| Formula | Space group | System | measured | Functional | Remark | Result |
|---|---|---|---|---|---|---|
| Rb2MgC2O6 | R-3m | - | - | DFT-HSE06 | - | calculated smallest valence-to-conduction band gap at the same k-point 6.205 eV |
| CdFr2H4 | I4/mmm, #139 | on the lattice of Fr2MgH4 | - | DFT-HSE06 | - | calculated smallest valence-to-conduction band gap at the same k-point 2.750 eV |
| Al4O4I3Br | Cm | on the lattice of Sc4O4I3Br | - | HSE06+D3(BJ) | - | calculated smallest valence-to-conduction band gap at the same k-point 2.810 eV |
| Sn2HfGeO8 | Cmm2, #35 | - | - | DFT-HSE06 | - | calculated smallest valence-to-conduction band gap at the same k-point 3.671 eV |
| H2InBr5 | P1, #1 | - | - | M11 | - | calculated smallest valence-to-conduction band gap at the same k-point 8.851 eV |
| Mg2SrH6 | P-31m, #162 | -1.5% biaxial strain in the (11-20) plane | - | LDA (VWN) | - | calculated smallest valence-to-conduction band gap at the same k-point 2.578 eV |
| BaCaSe2 | R-3m | on the lattice of BaCaTe2 | - | r2SCANh | - | calculated smallest valence-to-conduction band gap at the same k-point 3.274 eV |
| Mg2SnPbPAs3 | P1 | - | - | DFT-PBEsol | - | calculated smallest valence-to-conduction band gap at the same k-point 0.259 eV |
| Zr3S2Se4 | P-3m1, #164 | -2% biaxial strain in the (0001) plane | - | HSE06+D3(BJ) | - | calculated smallest valence-to-conduction band gap at the same k-point 1.243 eV; E_strained − E_unstrained 9.426 meV atom⁻¹; average of the two in-plane principal stresses (tension taken as positive) -3.404 GPa |
| Ga3PAs2 | P3m1 | - | - | HISS+SOC | - | calculated smallest valence-to-conduction band gap at the same k-point 1.975 eV |
| ordered Ga0.4Al0.6Sb | Cm, #8 | - | - | DD-RSH-CAM | - | calculated smallest valence-to-conduction band gap at the same k-point 1.537 eV |
| TlCa2IO6 | R3, #146 | - | - | DFT-r2SCAN | - | calculated smallest valence-to-conduction band gap at the same k-point 2.970 eV |
| ZnO | - | - | band gap = 3.37 eV (wurtzite, bulk) | DFT (LDA) | - | calculated smallest valence-to-conduction band gap at the same k-point 0.730 eV |
| half-Heusler RhHfAs | - | - | - | mBEEF | - | calculated smallest valence-to-conduction band gap at the same k-point 0.534 eV |
| GaSnCsF6 | P1, #1 | -3.6% uniaxial strain along [001] | - | DFT-HSE06 | doubtful: this method may have relaxed the cell to another structure than the given one | calculated smallest valence-to-conduction band gap at the same k-point 6.088 eV |
| r-BN | - | +1.5% uniaxial strain along [11-20] | BN (hexagonal (layered), P63/mmc): smallest direct gap = 6.42 eV (film, 300 K, photocurrent excitation spectroscopy) | rev-vdW-DF2 | - | calculated smallest valence-to-conduction band gap at the same k-point 4.616 eV |
| PbLi2GeS4 | I-42m, #121 | -1.2% uniaxial strain along [001] | - | GLLB-SC | - | calculated smallest valence-to-conduction band gap at the same k-point 4.032 eV |
| Mg5BaP4 | P-3m1, #164 | +2.25% uniaxial strain along [1-100] | - | DFT-HSE06 | - | calculated smallest valence-to-conduction band gap at the same k-point 2.181 eV |
| Al2InP2As | Cm, #8 | on the lattice of InAl2P2Sb | - | DFT-HSE06 | - | calculated smallest valence-to-conduction band gap at the same k-point 2.055 eV |
| AlBP2 | P3m1, #156 | at 1.5 GPa | - | DFT-HSE06 | - | calculated smallest valence-to-conduction band gap at the same k-point 2.194 eV |
| AlB2N3 | Imm2 | - | - | DD-RSH-CAM | - | calculated smallest valence-to-conduction band gap at the same k-point 5.657 eV |
| MgCa2F6 | I4/mmm, #139 | - | - | WC | - | calculated smallest valence-to-conduction band gap at the same k-point 6.519 eV |
| RbLiTa2O6 | Pmm2 | - | - | DFT-HSE06 | - | calculated smallest valence-to-conduction band gap at the same k-point 3.822 eV |
| Na2InGaS4 | I-42m | - | - | DFT-HSE06 | - | calculated smallest valence-to-conduction band gap at the same k-point 2.753 eV |
| 2H-YCuO2 | P63/mmc | at 10 GPa | - | DFT-r2SCAN | - | calculated smallest valence-to-conduction band gap at the same k-point 3.056 eV |
| SrGeNb2O8 | C2/m | - | - | DFT-PBEsol | - | calculated smallest valence-to-conduction band gap at the same k-point 4.092 eV |
| 21R-SiC | R3m, #160 | - | SiC (cubic, F-43m): smallest direct gap = 6.0 eV (300 K) | MS1 | - | calculated smallest valence-to-conduction band gap at the same k-point 3.402 eV |
| ordered ScGe0.5Sn0.5O3 | R3, #146 | - | - | DD-r2SCANH | - | calculated smallest valence-to-conduction band gap at the same k-point 3.919 eV |
| In2AuAgS4 | I-4, #82 | - | - | revPBE0 | - | calculated smallest valence-to-conduction band gap at the same k-point 1.650 eV |
| MgSrAsO4F | C2/c, #15 | on the lattice of CaMgAsO4F | - | DFT-PBEsol | - | calculated smallest valence-to-conduction band gap at the same k-point 4.425 eV |
| rhombohedral InSe | - | +3% shear strain between [1-100] and [0001] | unstrained InSe (rhombohedral, R3m): smallest direct gap = 1.35 eV | DFT-r2SCAN | - | calculated smallest valence-to-conduction band gap at the same k-point 0.880 eV |
| ordered ZnS0.6Te0.4 | C2, #5 | +3% uniaxial strain along [010] | - | DFT-PBEsol | - | calculated smallest valence-to-conduction band gap at the same k-point 1.393 eV |